1. TaNbCSi (R3m): TPSS calculated electronic band gap 0.00 eV
2. GeSi3 (P3m1), -1% biaxial strain in the (10-10) plane: hybrid DFT (HSE06) calculated electronic band gap 0.83 eV
3. magnesium phosphide Mg3P2 (Pn-3m): HSE06@PBE calculated electronic band gap 1.80 eV; vs measured: Mg3P2 (Ia-3): band gap 1.6 eV (approximate value)
4. SnO2 (P42/mnm), on the lattice of TiO2: GW (G0W0 from LDA) calculated electronic band gap 5.27 eV; vs measured: unstrained SnO2 (P42/mnm): band gap 3.6 eV (300 K, optical)